{"formula": "Zn5HgS6", "sg": "P3m1", "case": "P(S) (site 5 of 6), 1 out of 24", "xc": "r2SCAN meta-GGA", "lattice constant a [angstrom]": 3.851, "length of lattice vector c [angstrom]": 19.20, "mean distance between the dopant and its 4 nearest neighbours [angstrom]": 2.313, "change in average atomic volume [%]": 0.028}
{"formula": "CsSiP2O7F", "sg": "P2_1", "case": "In(Si), 1 out of 4", "xc": "r2SCAN meta-GGA", "lattice constant a [angstrom]": 4.674, "lattice constant b [angstrom]": 8.157, "length of lattice vector c [angstrom]": 9.819, "mean distance between the dopant and its 6 nearest neighbours [angstrom]": 2.115, "change in average atomic volume [%]": 4.875}
{"formula": "h-BN", "sg": "P63/mmc", "case": "Pb substituting for B, 1 in 24", "xc": "r²SCAN+rVV10", "lattice constant a [angstrom]": 2.508, "length of lattice vector c [angstrom]": 8.456, "mean distance between the dopant and its 3 nearest neighbours [angstrom]": 2.227, "change in average atomic volume [%]": 30.32}
{"formula": "Hf2PtGe2", "sg": "C2/m", "case": "Fe substituting for Pt, 16.7% Fe", "xc": "r2SCAN meta-GGA", "lattice constant a [angstrom]": 9.972, "lattice constant b [angstrom]": 4.014, "length of lattice vector c [angstrom]": 9.816, "mean distance between the dopant and its 9 nearest neighbours [angstrom]": 2.621, "change in average atomic volume [%]": -1.119}
{"formula": "InAs", "case": "Sb(In), 1 out of 16", "xc": "r2SCAN meta-GGA", "lattice constant a [angstrom]": 6.143, "mean distance between the dopant and its 4 nearest neighbours [angstrom]": 2.784, "change in average atomic volume [%]": 1.774}
{"formula": "FeLi2Br4", "sg": "Cmmm", "xc": "r2SCAN meta-GGA", "lattice constant a [angstrom]": 7.744, "lattice constant b [angstrom]": 11.02, "length of lattice vector c [angstrom]": 3.816}
{"formula": "AlCa3Na3P4", "sg": "P6_3mc", "xc": "r2SCAN meta-GGA", "lattice constant a [angstrom]": 9.158, "length of lattice vector c [angstrom]": 7.024, "measured": "a = 9.165, c = 7.027 Å (200 K, diffraction)"}
{"formula": "Pt8Al21", "sg": "I41/a", "case": "Ga substituting for Pt (10-fold site), 1 in 16", "xc": "r2SCAN meta-GGA", "lattice constant a [angstrom]": 13.01, "length of lattice vector c [angstrom]": 10.66, "mean distance between the dopant and its 10 nearest neighbours [angstrom]": 2.744, "change in average atomic volume [%]": 0.473}
{"formula": "ZnCu2GeTe4", "sg": "I-42m", "case": "Ca(Cu), 1 out of 10", "xc": "r2SCAN meta-GGA", "lattice constant a [angstrom]": 6.080, "length of lattice vector c [angstrom]": 12.19, "mean distance between the dopant and its 4 nearest neighbours [angstrom]": 2.983, "change in average atomic volume [%]": 3.361}
{"formula": "Co6NbTi", "sg": "Fm-3m", "xc": "r2SCAN meta-GGA", "lattice constant a [angstrom]": 7.145}
{"formula": "Cd3Mg2SSe4", "sg": "Cm", "xc": "r2SCAN meta-GGA", "lattice constant a [angstrom]": 7.346, "lattice constant b [angstrom]": 4.246, "length of lattice vector c [angstrom]": 17.52, "density [g cm⁻³]": 4.503, "average nearest-neighbor distance [angstrom]": 2.580, "average distance between Cd and its 4 nearest neighbours [angstrom]": 2.632}
{"formula": "PtLaGe2", "sg": "P2_1/m", "xc": "DFT (PBEsol)", "lattice constant a [angstrom]": 4.363, "lattice constant b [angstrom]": 4.405, "length of lattice vector c [angstrom]": 8.871}